First-principles data

At the BEEF-vdW level, NiAs-type AlAs (uniaxial [0001] strain of -1%) (remark: without LO-TO splitting) shows a highest Γ-point phonon frequency of 397 cm-1. Measurements on unstrained AlAs (zinc blende, F-43m) find a highest zone-centre phonon of 363 cm⁻¹ (Raman).